[PBE] Pb2STe (R-3m), (11-20)-oriented surface, 6.7 Å thick film: calculated E_gap = 0.0 eV
[HSEsol] GaInBP3 (P3m1), (11-20)-oriented surface, 5.6 Å thick film: calculated E_gap = 0.6 eV
[PBEsol] chromium disilicide (I4/mmm), (1 1 0)-oriented surface, 10.8 Å thick film (remark: doubtful): calculated E_gap = 0.0 eV; vs measured: bulk CrSi2 (C40 hexagonal, P6222): band gap = 0.35 eV (indirect)
[PBEsol] hcp nickel, (10-10)-oriented surface, 16.9 Å thick film: calculated E_gap = 0.0 eV; vs measured: bulk Ni (Fm-3m): band gap = 0 eV (a metal, no gap)
[HSE06@PBE] GeSiO4 (Pmn21), (100) surface, 4.2 Å film: calculated E_gap = 1.9 eV
[PBE] WC-type vanadium monocarbide, (11-20)-oriented surface, 9.8 Å thick film: calculated E_gap = 0.0 eV; vs measured: bulk VC (NaCl type, Fm-3m): band gap = 0 eV (a metal, no gap)
[HSE06@PBE] GaAl2P2As (P3m1), (11-20)-oriented surface, 5.9 Å thick film: calculated E_gap = 1.1 eV
[HSE06] Sb2SeTe2 (Cm), (0 1 0)-oriented surface, 8.4 Å thick film: calculated E_gap = 1.4 eV; vs measured: bulk Sb2SeTe2 (alloy, R-3m): band gap = 0.42 eV (98 K, FTIR)